Relaxed structures from a DFT study of interstitial Cu in Si2CN4 (Aea2)

They can include metastable forms and reference structures, such as a clean host or a free molecule. Learned potentials proposed many of the starting structures, and made any amorphous part.

A periodic cell (C12CuN48Si24, charge +2, net moment 1 μB), relaxed in HSE06 with forces of up to 0.20 eV/Å left:
85
Lattice="10.9346 0 0 5.4673 -6.963 -7.2743 5.4673 6.963 -7.2743" pbc="T T T"
C 10.999 0.007 -14.363
C 16.409 0.022 -14.312
N 13.628 -1.201 -12.367
C 13.561 -0.011 -12.039
C 19.17 0.081 -11.88
N 19.049 1.275 -11.866
N 19.3 -1.113 -11.85
N 13.454 1.144 -11.813
Si 7.659 -4.153 -9.731
Si 13.154 -4.126 -9.684
Si 10.403 -2.81 -9.686
Si 15.881 -2.813 -9.705
Si 11.474 2.812 -9.683
Si 16.915 2.797 -9.719
Si 8.714 4.119 -9.656
Si 14.208 4.174 -9.695
N 16.307 -1.204 -9.467
C 16.406 -0.01 -9.492
N 16.497 1.185 -9.472
N 10.688 -1.172 -9.386
C 10.902 0.009 -9.412
N 11.112 1.191 -9.389
N 17.086 -3.818 -8.954
N 7.517 3.085 -8.956
N 10.253 3.806 -8.959
N 11.64 -3.759 -8.946
N 8.901 -3.28 -8.944
N 14.369 -3.14 -8.947
N 12.985 3.215 -8.946
N 15.728 3.791 -8.95
Si 5.959 -4.115 -7.268
Si 11.494 -4.119 -7.271
Si 8.719 -2.905 -7.276
Si 14.203 -2.741 -7.274
Si 7.661 2.667 -7.294
Si 13.177 2.879 -7.269
Si 15.916 4.135 -7.286
Si 10.443 4.168 -7.299
Cu 7.741 5.473 -7.052
N 5.714 5.745 -7.084
N 5.494 -5.776 -7.044
N 11.207 -5.778 -7.021
N 8.267 -1.291 -7.029
N 13.878 -1.104 -7.042
C 8.185 -0.101 -7.014
C 13.726 0.085 -7.027
N 13.585 1.276 -6.959
N 10.628 5.819 -7.004
N 8.1 1.101 -6.943
N 8.859 3.784 -6.59
N 7.501 -3.893 -6.521
N 12.984 -3.698 -6.517
N 10.23 -3.216 -6.519
N 15.711 -3.142 -6.505
N 6.177 3.14 -6.522
N 11.647 3.234 -6.528
N 14.387 3.906 -6.536
Si 10.399 -2.798 -4.858
Si 11.479 2.84 -4.863
Si 8.727 4.112 -4.861
Si 7.648 -4.127 -4.821
Si 13.148 -4.072 -4.846
Si 4.938 -2.771 -4.823
Si 5.985 2.828 -4.825
Si 14.21 4.226 -4.843
N 5.374 -1.166 -4.562
N 10.738 -1.154 -4.644
C 5.489 0.027 -4.569
C 10.917 0.032 -4.649
N 11.093 1.221 -4.602
N 5.604 1.22 -4.517
N 6.132 -3.795 -4.092
N 11.626 -3.747 -4.099
N 8.886 -3.185 -4.097
N 3.397 -3.056 -4.071
N 7.512 3.209 -4.09
N 12.991 3.217 -4.112
N 4.788 3.839 -4.102
N 10.24 3.825 -4.125
N 2.505 1.09 -2.294
C 8.245 0.028 -2.187
N 8.077 1.214 -2.182
N 8.428 -1.157 -2.134
C 2.636 -0.063 -2.076
N 2.727 -1.259 -1.738

A periodic cell (C12CuN48Si24, charge +1), relaxed in HSE06 with forces of up to 0.12 eV/Å left:
85
Lattice="10.9346 0 0 5.4673 -6.963 -7.2743 5.4673 6.963 -7.2743" pbc="T T T"
C 10.883 0.041 -14.332
C 16.442 -0.032 -14.307
Cu 16.844 -1.404 -11.997
N 13.947 -1.161 -11.883
N 18.98 -1.237 -11.9
C 13.646 0.005 -11.91
C 19.102 -0.019 -11.932
N 13.369 1.169 -11.889
N 19.142 1.172 -11.917
N 16.313 -1.159 -9.845
Si 7.679 -4.139 -9.691
Si 13.135 -4.108 -9.73
Si 15.875 -2.823 -9.737
Si 10.395 -2.742 -9.713
Si 16.937 2.811 -9.676
Si 11.457 2.892 -9.712
Si 8.718 4.178 -9.692
Si 14.207 4.172 -9.728
N 10.747 -1.11 -9.456
C 16.42 0.017 -9.55
C 10.899 0.081 -9.478
N 11.038 1.272 -9.453
N 16.548 1.179 -9.305
N 11.629 -3.717 -8.978
N 17.099 -3.726 -8.954
N 8.889 -3.143 -8.963
N 14.366 -3.141 -8.976
N 7.527 3.161 -8.955
N 12.977 3.228 -8.967
N 15.72 3.808 -8.966
N 10.259 3.888 -8.95
Si 11.474 -4.152 -7.329
Si 5.98 -4.11 -7.283
Si 8.738 -2.815 -7.275
Si 14.179 -2.812 -7.289
Si 7.66 2.813 -7.273
Si 13.148 2.808 -7.311
Si 10.418 4.136 -7.259
Si 15.857 4.182 -7.285
N 11.112 -5.833 -7.239
N 5.582 -5.735 -7.062
C 13.654 -0.008 -7.088
N 13.569 1.187 -7.1
N 8.448 -1.175 -6.982
N 13.742 -1.203 -7.032
C 8.222 0.004 -7.007
N 7.996 1.183 -6.981
N 16.168 5.819 -7
N 10.86 5.743 -6.74
N 7.497 -3.762 -6.537
N 12.981 -3.825 -6.54
N 10.239 -3.268 -6.532
N 15.698 -3.134 -6.536
N 11.62 3.108 -6.549
N 6.149 3.226 -6.538
N 8.89 3.788 -6.548
N 14.342 3.789 -6.539
Si 13.174 -4.156 -4.855
Si 7.641 -4.133 -4.862
Si 10.426 -2.913 -4.861
Si 4.922 -2.75 -4.862
Si 11.472 2.698 -4.877
Si 5.966 2.88 -4.863
Si 8.723 4.149 -4.882
Si 14.155 4.129 -4.867
N 10.876 -1.301 -4.604
N 5.244 -1.11 -4.622
C 10.975 -0.109 -4.628
C 5.41 0.078 -4.62
N 11.076 1.089 -4.6
N 5.566 1.267 -4.566
N 11.631 -3.914 -4.107
N 6.15 -3.699 -4.109
N 3.417 -3.155 -4.098
N 8.907 -3.227 -4.112
N 12.981 3.101 -4.115
N 7.489 3.233 -4.121
N 10.253 3.719 -4.143
N 4.757 3.886 -4.123
N 8.381 -1.149 -2.256
C 8.207 0.038 -2.253
N 2.818 -1.175 -2.157
N 8.034 1.226 -2.204
C 2.695 0.018 -2.148
N 2.563 1.208 -2.079

A periodic cell (C12CuN48Si24, net moment 1 μB), relaxed in HSE06 with forces of up to 0.10 eV/Å left:
85
Lattice="10.9346 0 0 5.4673 -6.963 -7.2743 5.4673 6.963 -7.2743" pbc="T T T"
C 16.41 -0.042 -14.304
C 10.919 -0.023 -14.228
N 13.845 -1.166 -11.887
C 13.703 0.022 -11.866
N 19.313 -1.237 -11.836
C 19.122 -0.054 -11.849
N 18.931 1.132 -11.816
N 13.566 1.212 -11.79
Si 7.652 -4.278 -9.669
Si 10.374 -2.872 -9.659
Si 11.473 2.78 -9.664
Si 16.912 2.814 -9.653
Si 14.201 4.193 -9.66
Si 13.16 -4.093 -9.634
Si 15.889 -2.802 -9.633
Si 8.709 4.125 -9.641
C 10.946 -0.048 -9.456
N 10.714 -1.225 -9.434
N 16.327 -1.191 -9.365
C 16.395 0.007 -9.411
N 11.185 1.129 -9.433
N 16.457 1.204 -9.402
N 11.628 -3.793 -8.902
N 17.071 -3.828 -8.909
N 8.87 -3.268 -8.92
N 14.338 -3.063 -8.872
N 7.503 3.112 -8.91
N 12.973 3.223 -8.921
N 10.228 3.699 -8.914
N 15.712 3.809 -8.906
Si 8.722 -2.868 -7.257
Si 13.127 2.825 -7.263
Si 10.392 4.11 -7.255
Si 5.994 -4.184 -7.234
Si 11.462 -4.188 -7.236
Si 14.192 -2.803 -7.174
N 13.49 1.144 -7.171
Si 7.672 2.773 -7.234
Si 15.877 4.129 -7.221
N 11.114 -5.818 -6.99
N 8.373 -1.229 -7.019
C 8.206 -0.042 -7.019
N 8.04 1.145 -6.968
N 10.791 5.732 -7.013
N 5.597 -5.796 -6.92
C 13.651 -0.008 -6.934
N 5.285 5.753 -6.921
N 13.806 -1.185 -6.611
N 7.5 -3.8 -6.477
N 12.976 -3.813 -6.478
N 10.235 -3.227 -6.49
N 15.719 -3.19 -6.477
N 6.16 3.149 -6.478
N 11.622 3.152 -6.492
N 8.893 3.74 -6.477
N 14.363 3.72 -6.478
Si 13.117 -4.2 -4.803
Si 7.683 -4.143 -4.804
Si 4.941 -2.852 -4.8
Si 10.401 -2.824 -4.826
Si 6.033 2.799 -4.798
Si 11.436 2.816 -4.809
Si 14.187 4.083 -4.802
Si 8.741 4.162 -4.816
N 10.83 -1.196 -4.619
C 5.541 -0.031 -4.552
C 10.883 0.007 -4.618
N 10.957 1.202 -4.585
N 5.238 -1.199 -4.522
Cu 13.678 -0.776 -4.49
N 5.812 1.133 -4.539
N 6.16 -3.801 -4.06
N 11.61 -3.792 -4.058
N 3.411 -3.22 -4.069
N 8.883 -3.139 -4.063
N 12.957 3.128 -4.071
N 4.764 3.698 -4.056
N 7.519 3.23 -4.034
N 10.247 3.809 -4.042
C 2.681 -0.094 -2.569
N 8.369 -1.134 -2.137
C 8.257 0.062 -2.145
N 2.504 1.078 -2.131
N 8.152 1.258 -2.107
N 2.881 -1.244 -2.039

A periodic cell (C12CuN48Si24, charge -1), relaxed in HSE06:
85
Lattice="10.9346 0 0 5.4673 -6.963 -7.2743 5.4673 6.963 -7.2743" pbc="T T T"
C 16.397 0.004 -14.325
C 11.129 0.073 -14.23
Cu 12.374 -0.727 -13.166
C 13.544 0.109 -12.068
N 19.328 -1.174 -11.872
C 19.146 0.011 -11.903
N 18.96 1.195 -11.877
N 13.8 -1.153 -11.807
N 13.848 1.243 -11.574
Si 7.655 -4.134 -9.71
Si 13.134 -4.138 -9.701
Si 10.394 -2.825 -9.694
Si 15.863 -2.804 -9.707
Si 11.48 2.801 -9.693
Si 16.936 2.816 -9.696
Si 8.739 4.145 -9.695
Si 14.207 4.17 -9.698
N 10.729 -1.183 -9.464
N 16.187 -1.167 -9.459
C 16.399 0.01 -9.468
C 10.924 -0.001 -9.442
N 11.105 1.182 -9.364
N 16.635 1.184 -9.41
N 17.106 -3.727 -8.953
N 10.254 3.779 -8.952
N 15.714 3.77 -8.954
N 11.625 -3.761 -8.938
N 8.891 -3.21 -8.938
N 14.359 -3.19 -8.941
N 7.521 3.18 -8.945
N 12.982 3.205 -8.946
N 16.192 -5.775 -7.375
Si 5.942 -4.229 -7.303
Si 11.458 -4.136 -7.267
Si 8.677 -2.89 -7.254
Si 14.21 -2.818 -7.267
Si 7.677 2.782 -7.271
Si 13.147 2.831 -7.277
Si 10.394 4.145 -7.274
Si 15.891 4.169 -7.281
C 13.679 0.008 -7.053
N 11.118 -5.776 -7.038
N 8.255 -1.255 -7.007
N 13.849 -1.179 -7.025
C 8.166 -0.057 -7.049
N 8.076 1.142 -7.045
N 13.507 1.195 -7.026
N 5.393 5.759 -6.997
N 10.747 5.782 -7.024
N 7.492 -3.923 -6.519
N 12.967 -3.755 -6.514
N 10.218 -3.196 -6.517
N 15.721 -3.183 -6.517
N 6.147 3.121 -6.536
N 11.629 3.195 -6.528
N 8.886 3.769 -6.52
N 14.369 3.786 -6.527
Si 6.003 2.794 -4.851
Si 11.458 2.84 -4.852
Si 14.209 4.153 -4.858
Si 7.731 -4.234 -4.809
Si 13.132 -4.133 -4.844
Si 4.969 -2.853 -4.844
Si 10.39 -2.799 -4.847
Si 8.71 4.214 -4.837
N 10.829 -1.175 -4.653
N 5.363 -1.225 -4.556
C 5.494 -0.032 -4.597
C 10.961 0.016 -4.647
N 5.625 1.161 -4.585
N 11.105 1.205 -4.601
N 6.167 -3.854 -4.102
N 11.618 -3.766 -4.095
N 3.435 -3.184 -4.096
N 8.859 -3.078 -4.115
N 7.51 3.182 -4.101
N 12.976 3.205 -4.11
N 4.778 3.764 -4.097
N 10.236 3.792 -4.105
N 2.905 -1.185 -2.163
C 2.721 0 -2.218
C 8.205 0.01 -2.162
N 2.541 1.184 -2.231
N 7.975 1.183 -2.207
N 8.412 -1.169 -2.079

A periodic cell (C12CuN48Si24, charge -2, net moment 1 μB), relaxed in HSE06 with forces of up to 0.11 eV/Å left:
85
Lattice="10.9346 0 0 5.4673 -6.963 -7.2743 5.4673 6.963 -7.2743" pbc="T T T"
C 10.969 -0.032 -14.327
C 16.322 0.042 -14.311
N 13.764 -1.204 -11.996
N 19.411 -1.156 -11.883
C 13.672 -0.01 -11.92
C 19.187 0.023 -11.923
N 18.988 1.203 -11.931
N 13.555 1.182 -11.818
N 15.755 -3.072 -11.332
Si 7.679 -4.137 -9.711
Si 13.206 -4.103 -9.659
Si 10.427 -2.836 -9.703
Si 16.958 2.72 -9.675
Si 11.484 2.82 -9.684
Si 8.755 4.174 -9.71
Si 14.229 4.154 -9.692
Si 15.987 -2.64 -9.622
N 10.804 -1.19 -9.488
C 10.96 -0.002 -9.468
N 11.12 1.186 -9.405
N 16.777 1.145 -9.257
N 16.517 -1.156 -9.188
N 17.097 -3.853 -8.959
N 8.933 -3.217 -8.967
N 7.511 3.306 -8.961
N 11.663 -3.762 -8.935
N 14.4 -3.086 -8.937
N 12.987 3.208 -8.938
N 15.715 3.726 -8.946
N 10.265 3.787 -8.945
C 17.099 -0.041 -8.835
C 7.396 -0.103 -7.77
N 7.884 -1.243 -7.41
Si 6.019 -4.171 -7.283
Si 11.411 -4.073 -7.253
Si 14.219 -2.787 -7.259
Si 8.618 -2.719 -7.33
N 7.92 1.037 -7.265
Si 7.646 2.71 -7.35
Si 13.144 2.847 -7.261
Si 10.387 4.14 -7.26
Si 15.903 4.105 -7.286
N 5.357 5.741 -7.061
N 5.648 -5.806 -6.986
N 11.044 -5.732 -7.009
C 13.697 0.026 -7.007
N 13.497 1.208 -7.031
N 10.657 5.817 -7.027
N 13.897 -1.154 -6.927
N 7.526 -3.817 -6.513
N 12.952 -3.729 -6.524
N 15.715 -3.231 -6.514
N 10.19 -3.058 -6.546
N 6.178 3.159 -6.507
N 11.645 3.235 -6.505
N 8.905 3.646 -6.509
N 14.382 3.791 -6.518
Cu 9.347 0.501 -6.108
Si 4.957 -2.851 -4.852
Si 7.706 -4.15 -4.842
Si 13.111 -4.122 -4.85
Si 10.422 -2.723 -4.835
C 10.705 0.05 -4.839
Si 6.042 2.797 -4.839
Si 11.449 2.825 -4.811
Si 8.768 4.124 -4.844
Si 14.231 4.154 -4.843
N 5.368 -1.22 -4.616
C 5.521 -0.03 -4.616
N 5.674 1.16 -4.561
N 11.166 1.204 -4.5
N 10.901 -1.156 -4.443
N 6.172 -3.814 -4.091
N 11.593 -3.822 -4.107
N 3.436 -3.186 -4.105
N 8.888 -3.142 -4.096
N 7.549 3.168 -4.07
N 12.991 3.229 -4.101
N 4.813 3.762 -4.104
N 3.04 -1.142 -2.228
C 2.819 0.033 -2.243
N 2.64 1.212 -2.199
N 8.396 -1.165 -2.129
C 8.262 0.029 -2.144
N 8.117 1.222 -2.1

A periodic cell (C12CuN48Si24, charge -3), relaxed in HSE06 with forces of up to 0.11 eV/Å left:
85
Lattice="10.9346 0 0 5.4673 -6.963 -7.2743 5.4673 6.963 -7.2743" pbc="T T T"
C 10.979 -0.033 -14.326
C 16.319 0.038 -14.302
N 13.78 -1.217 -12.006
N 19.439 -1.132 -11.895
C 13.677 -0.024 -11.927
C 19.202 0.044 -11.927
N 18.995 1.224 -11.93
N 13.544 1.168 -11.825
Si 7.681 -4.141 -9.715
Si 13.201 -4.11 -9.653
Si 10.426 -2.835 -9.695
Si 16.951 2.735 -9.692
Si 11.486 2.825 -9.679
Si 8.75 4.182 -9.7
Si 14.235 4.157 -9.694
Si 15.982 -2.654 -9.64
N 10.816 -1.189 -9.486
C 10.967 -0.001 -9.466
N 11.126 1.188 -9.416
N 16.739 1.159 -9.291
N 16.443 -1.135 -9.247
N 17.105 -3.839 -8.95
N 8.935 -3.211 -8.965
N 7.51 3.297 -8.962
N 11.659 -3.765 -8.929
N 14.399 -3.102 -8.934
C 17.045 -0.033 -8.873
N 12.989 3.212 -8.935
N 15.716 3.732 -8.938
N 10.265 3.788 -8.941
C 7.332 -0.127 -7.815
N 7.763 -1.299 -7.494
Si 7.646 2.676 -7.357
Si 6.026 -4.165 -7.281
Si 14.218 -2.788 -7.259
Si 8.613 -2.706 -7.33
N 7.885 0.998 -7.306
Si 13.144 2.848 -7.255
Si 15.907 4.103 -7.281
Si 11.397 -4.063 -7.241
Si 10.393 4.122 -7.247
N 13.538 1.213 -7.056
N 5.37 5.739 -7.052
N 5.653 -5.806 -6.988
N 11.044 -5.735 -7
C 13.715 0.029 -7.015
N 10.656 5.811 -7.018
N 13.913 -1.152 -6.935
N 7.531 -3.82 -6.508
N 12.948 -3.722 -6.521
N 15.714 -3.235 -6.509
N 10.185 -3.04 -6.545
N 6.179 3.147 -6.508
N 11.649 3.219 -6.497
N 8.899 3.63 -6.514
N 14.384 3.8 -6.512
Cu 9.317 0.496 -6.139
C 10.67 0.101 -4.89
Si 7.719 -4.151 -4.838
Si 13.102 -4.099 -4.843
Si 4.96 -2.852 -4.849
Si 10.433 -2.637 -4.823
Si 11.465 2.74 -4.788
Si 6.041 2.799 -4.837
Si 8.778 4.1 -4.845
Si 14.232 4.167 -4.836
N 5.374 -1.219 -4.617
C 5.52 -0.028 -4.614
N 5.662 1.163 -4.554
N 10.931 -1.118 -4.404
N 11.345 1.142 -4.397
N 6.177 -3.813 -4.088
N 11.587 -3.808 -4.114
N 3.44 -3.174 -4.098
N 8.891 -3.147 -4.091
N 7.543 3.168 -4.064
N 12.998 3.261 -4.09
N 4.82 3.771 -4.102
N 10.29 3.86 -4.063
N 3.04 -1.135 -2.208
C 2.832 0.043 -2.218
N 8.382 -1.169 -2.11
C 8.254 0.024 -2.14
N 2.693 1.227 -2.146
N 8.098 1.215 -2.094

A periodic cell (C12CuN48Si24, charge +3), relaxed in HSE06 with forces of up to 0.18 eV/Å left:
85
Lattice="10.9346 0 0 5.4673 -6.963 -7.2743 5.4673 6.963 -7.2743" pbc="T T T"
C 10.976 -0.008 -14.276
C 16.398 0.04 -14.333
C 19.093 -0.05 -11.908
C 13.675 0.113 -11.854
N 18.94 1.135 -11.947
N 13.553 1.287 -11.924
N 19.235 -1.241 -11.818
N 13.804 -1.089 -11.715
Si 7.656 -4.206 -9.692
Si 13.113 -4.103 -9.676
Si 15.857 -2.866 -9.673
Si 10.371 -2.807 -9.717
Si 11.458 2.817 -9.712
Si 16.927 2.761 -9.684
Si 8.704 4.092 -9.701
Si 14.212 4.141 -9.689
N 16.279 -1.252 -9.606
C 16.389 -0.054 -9.557
N 10.75 -1.193 -9.459
C 10.94 -0.006 -9.496
N 16.504 1.134 -9.47
N 11.138 1.176 -9.48
N 17.059 -3.854 -8.959
N 11.602 -3.796 -8.976
N 8.853 -3.171 -8.966
N 12.974 3.212 -8.963
N 10.233 3.778 -8.962
N 15.725 3.783 -8.959
N 14.334 -3.18 -8.94
N 7.532 3.047 -8.931
Si 5.986 -4.155 -7.259
Si 11.446 -4.119 -7.281
Si 8.722 -2.768 -7.306
Si 14.18 -2.797 -7.255
Si 13.126 2.823 -7.294
Si 10.401 4.21 -7.317
Si 15.863 4.156 -7.279
Si 7.68 2.844 -7.239
N 8.434 -1.048 -7.083
N 5.723 -5.791 -6.955
N 11.076 -5.736 -7.038
N 13.849 -1.164 -7.038
C 13.632 0.013 -7.046
N 13.399 1.19 -6.991
N 5.3 5.772 -6.998
N 10.794 5.812 -7.023
C 8.314 0.104 -6.848
N 8.852 3.934 -6.561
N 12.951 -3.764 -6.531
N 7.488 -3.665 -6.532
N 15.688 -3.195 -6.529
N 10.23 -3.127 -6.541
N 8.235 1.306 -6.525
N 6.139 3.151 -6.542
N 11.6 3.217 -6.55
N 14.351 3.769 -6.533
Si 13.132 -4.193 -4.869
Si 7.658 -4.039 -4.868
Si 10.424 -2.881 -4.855
Si 4.896 -2.837 -4.852
Si 5.921 2.763 -4.894
Si 11.479 2.818 -4.913
Si 14.176 4.131 -4.863
Si 8.695 4.349 -4.916
C 10.865 -0.022 -4.672
N 10.756 1.221 -4.686
N 5.192 -1.188 -4.597
N 10.855 -1.192 -4.609
C 5.447 -0.025 -4.604
N 5.727 1.147 -4.553
Cu 8.941 1.846 -4.534
N 7.541 3.185 -4.173
N 11.621 -3.824 -4.09
N 6.159 -3.744 -4.102
N 3.403 -3.238 -4.096
N 8.894 -3.091 -4.107
N 12.946 3.12 -4.113
N 10.134 3.666 -4.122
N 4.765 3.751 -4.11
N 8.221 1.239 -2.623
C 8.289 0.034 -2.364
N 2.787 -1.259 -2.165
N 8.405 -1.127 -2.184
C 2.685 -0.064 -2.199
N 2.572 1.134 -2.194

A periodic cell (C12CuN48Si24, charge +3), relaxed in HSE06 with forces of up to 0.13 eV/Å left:
85
Lattice="10.9346 0 0 5.4673 -6.963 -7.2743 5.4673 6.963 -7.2743" pbc="T T T"
C 10.92 0.022 -14.263
C 16.435 0.022 -14.337
N 18.926 1.133 -11.974
C 19.08 -0.054 -11.927
C 13.673 0.102 -11.87
N 13.556 1.287 -11.919
N 19.233 -1.243 -11.849
N 13.784 -1.095 -11.769
Si 7.654 -4.208 -9.701
Si 13.134 -4.092 -9.73
Si 10.388 -2.821 -9.721
Si 15.875 -2.809 -9.701
Si 11.463 2.811 -9.709
Si 16.925 2.779 -9.67
Si 8.715 4.099 -9.694
Si 14.216 4.152 -9.688
N 10.769 -1.202 -9.457
C 10.958 -0.015 -9.488
N 11.157 1.168 -9.457
N 16.255 -1.196 -9.435
C 16.372 -0.005 -9.423
N 16.483 1.188 -9.339
N 11.626 -3.809 -8.984
N 17.069 -3.815 -8.966
N 8.873 -3.199 -8.974
N 14.348 -3.182 -8.954
N 12.982 3.212 -8.956
N 10.24 3.769 -8.958
N 15.731 3.82 -8.954
N 7.534 3.073 -8.934
Si 6.008 -4.124 -7.282
Si 11.453 -4.127 -7.293
Si 8.734 -2.796 -7.32
Si 14.191 -2.828 -7.28
Si 13.104 2.838 -7.288
Si 10.399 4.191 -7.306
Si 15.86 4.159 -7.278
Si 7.684 2.855 -7.247
N 8.42 -1.079 -7.149
N 11.138 -5.756 -7.039
N 13.928 -1.157 -7.029
C 13.682 0.016 -7.034
N 13.409 1.186 -6.97
N 10.814 5.797 -7.041
N 16.14 5.81 -6.982
N 5.718 -5.769 -6.948
C 8.287 0.074 -6.941
N 8.192 1.273 -6.602
N 7.491 -3.667 -6.527
N 12.949 -3.734 -6.526
N 15.684 -3.215 -6.522
N 10.233 -3.149 -6.54
N 6.148 3.198 -6.539
N 11.6 3.198 -6.537
N 14.357 3.741 -6.523
N 8.872 3.894 -6.54
Si 13.121 -4.186 -4.859
Si 7.672 -4.055 -4.86
Si 10.433 -2.848 -4.854
Si 5.952 2.816 -4.879
Si 11.417 2.832 -4.871
Si 8.738 4.309 -4.88
Si 4.903 -2.832 -4.837
Si 14.154 4.107 -4.838
C 10.869 -0.003 -4.682
N 10.693 1.224 -4.683
N 5.202 -1.173 -4.648
N 10.894 -1.184 -4.641
C 5.452 -0.005 -4.645
N 5.736 1.166 -4.606
Cu 8.65 1.481 -4.64
N 7.537 3.193 -4.182
N 11.612 -3.826 -4.081
N 6.164 -3.741 -4.097
N 3.404 -3.235 -4.094
N 8.894 -3.073 -4.106
N 12.943 3.078 -4.12
N 4.751 3.757 -4.113
N 10.22 3.823 -4.115
N 8.244 1.226 -2.672
C 8.301 0.032 -2.352
N 2.807 -1.255 -2.151
C 2.685 -0.062 -2.178
N 2.545 1.132 -2.157
N 8.402 -1.125 -2.139

A periodic cell (C12CuN48Si24, charge -5), relaxed in HSE06 with forces of up to 0.12 eV/Å left:
85
Lattice="10.9346 0 0 5.4673 -6.963 -7.2743 5.4673 6.963 -7.2743" pbc="T T T"
C 16.281 0.106 -14.333
C 19.126 -0.057 -11.958
N 19.018 1.143 -11.995
N 19.24 -1.25 -11.879
N 13.803 -1.215 -11.892
C 13.646 -0.027 -11.877
N 13.48 1.167 -11.812
Si 7.662 -4.192 -9.73
Si 10.421 -2.839 -9.701
Si 16.947 2.679 -9.662
Si 11.475 2.872 -9.689
Si 8.725 4.176 -9.728
Si 14.244 4.276 -9.676
Si 13.287 -4.238 -9.594
Si 16.006 -2.649 -9.618
N 10.799 -1.169 -9.497
C 10.945 0.023 -9.49
N 11.095 1.217 -9.451
N 16.832 1.105 -9.239
N 16.592 -1.184 -9.121
N 17.131 -3.818 -8.961
N 8.9 -3.177 -8.997
N 7.507 3.295 -8.971
N 12.978 3.264 -8.977
N 15.707 3.653 -8.976
N 10.235 3.83 -8.962
N 11.67 -3.771 -8.943
N 14.387 -3.001 -8.944
C 17.156 -0.064 -8.772
C 7.461 -0.077 -7.661
N 16.033 -5.728 -7.339
Si 5.86 -4.285 -7.34
Si 11.42 -4.049 -7.268
Si 8.546 -2.753 -7.338
Si 14.212 -2.733 -7.267
N 7.961 -1.21 -7.296
Si 7.618 2.773 -7.328
Si 13.091 2.93 -7.288
Si 10.376 4.209 -7.268
Si 15.847 4.255 -7.348
N 16.011 5.895 -7.277
N 7.947 1.099 -7.188
N 13.301 1.232 -7.086
N 10.499 5.915 -7.121
C 13.597 0.073 -7.026
N 11.102 -5.695 -6.946
N 13.875 -1.094 -6.913
N 7.442 -3.888 -6.543
N 12.94 -3.679 -6.511
N 10.147 -3.104 -6.545
N 15.707 -3.149 -6.514
N 6.168 3.306 -6.517
N 11.675 3.439 -6.533
N 14.393 3.722 -6.516
N 8.874 3.751 -6.518
Cu 9.61 1.284 -6.068
Si 7.657 -4.153 -4.861
Si 13.109 -4.176 -4.869
Si 4.928 -2.815 -4.861
Si 11.248 2.514 -4.859
Si 6.033 2.856 -4.865
Si 14.145 4.043 -4.855
Si 10.389 -2.818 -4.834
Si 8.777 4.088 -4.798
N 5.623 1.195 -4.711
C 5.465 0.009 -4.647
N 10.896 -1.256 -4.537
N 5.277 -1.176 -4.544
N 12.952 3.023 -4.152
N 11.58 -3.914 -4.117
N 6.138 -3.78 -4.101
N 3.413 -3.217 -4.113
N 8.851 -3.146 -4.107
N 4.773 3.763 -4.098
C 11.164 -0.187 -3.998
N 7.543 3.125 -4.045
N 10.29 3.836 -4.023
N 11.408 0.912 -3.602
N 2.937 -1.137 -2.332
C 2.849 0.047 -2.183
N 8.534 -1.086 -2.062
N 2.81 1.231 -1.996
N 8.279 1.213 -1.883
C 8.869 0.079 -1.566
C 10.102 0.081 -0.455

A periodic cell (C12CuN48Si24, charge -4, net moment 1 μB), relaxed in HSE06 with forces of up to 0.13 eV/Å left:
85
Lattice="10.9346 0 0 5.4673 -6.963 -7.2743 5.4673 6.963 -7.2743" pbc="T T T"
C 10.952 -0.028 -14.323
C 16.332 0.036 -14.308
N 13.781 -1.22 -11.994
N 19.439 -1.134 -11.907
C 13.675 -0.028 -11.907
C 19.199 0.042 -11.931
N 18.997 1.222 -11.94
N 13.535 1.162 -11.795
Si 7.68 -4.132 -9.713
Si 13.196 -4.105 -9.655
Si 10.413 -2.835 -9.693
Si 16.951 2.709 -9.68
Si 11.485 2.828 -9.683
Si 8.747 4.184 -9.702
Si 14.236 4.155 -9.701
Si 16.005 -2.628 -9.637
N 10.819 -1.189 -9.498
C 10.967 -0.001 -9.477
N 11.135 1.187 -9.433
N 16.489 -1.146 -9.247
N 16.739 1.173 -9.226
N 17.101 -3.861 -8.952
N 8.924 -3.2 -8.966
N 7.499 3.337 -8.958
N 11.653 -3.761 -8.929
N 14.401 -3.111 -8.94
N 12.987 3.212 -8.938
N 10.264 3.786 -8.942
N 15.714 3.753 -8.948
C 17.127 -0.04 -8.808
C 7.304 -0.122 -7.828
Si 7.649 2.665 -7.365
Si 6.033 -4.166 -7.282
Si 14.228 -2.791 -7.27
Si 8.594 -2.674 -7.318
N 7.753 -1.292 -7.349
N 7.918 1.021 -7.318
Si 13.142 2.845 -7.259
Si 15.902 4.102 -7.29
Si 11.396 -4.056 -7.24
Si 10.392 4.117 -7.246
N 13.533 1.208 -7.063
N 5.341 5.745 -7.051
N 5.623 -5.802 -6.981
N 11.058 -5.737 -7.009
C 13.717 0.025 -7.024
N 10.672 5.808 -7.025
N 13.91 -1.156 -6.942
N 7.547 -3.871 -6.519
N 12.952 -3.721 -6.524
N 15.719 -3.236 -6.509
N 10.184 -3.05 -6.542
N 6.18 3.172 -6.51
N 11.65 3.216 -6.498
N 8.898 3.647 -6.517
N 14.38 3.794 -6.514
Cu 9.297 0.472 -6.136
Si 4.96 -2.848 -4.852
C 10.661 0.096 -4.892
Si 7.718 -4.159 -4.846
Si 13.096 -4.098 -4.842
Si 10.433 -2.644 -4.826
Si 11.459 2.732 -4.786
Si 6.042 2.804 -4.85
Si 8.782 4.094 -4.847
Si 14.229 4.163 -4.837
N 5.357 -1.213 -4.61
C 5.513 -0.024 -4.625
N 5.656 1.167 -4.567
N 10.932 -1.124 -4.407
N 11.359 1.131 -4.405
N 6.178 -3.808 -4.091
N 11.583 -3.812 -4.116
N 3.441 -3.177 -4.101
N 8.887 -3.155 -4.095
N 7.537 3.174 -4.063
N 12.996 3.258 -4.094
N 4.817 3.769 -4.102
N 10.286 3.848 -4.064
N 3.085 -1.122 -2.227
C 8.232 0.022 -2.154
C 2.858 0.052 -2.231
N 2.707 1.234 -2.156
N 8.356 -1.172 -2.127
N 8.075 1.212 -2.101
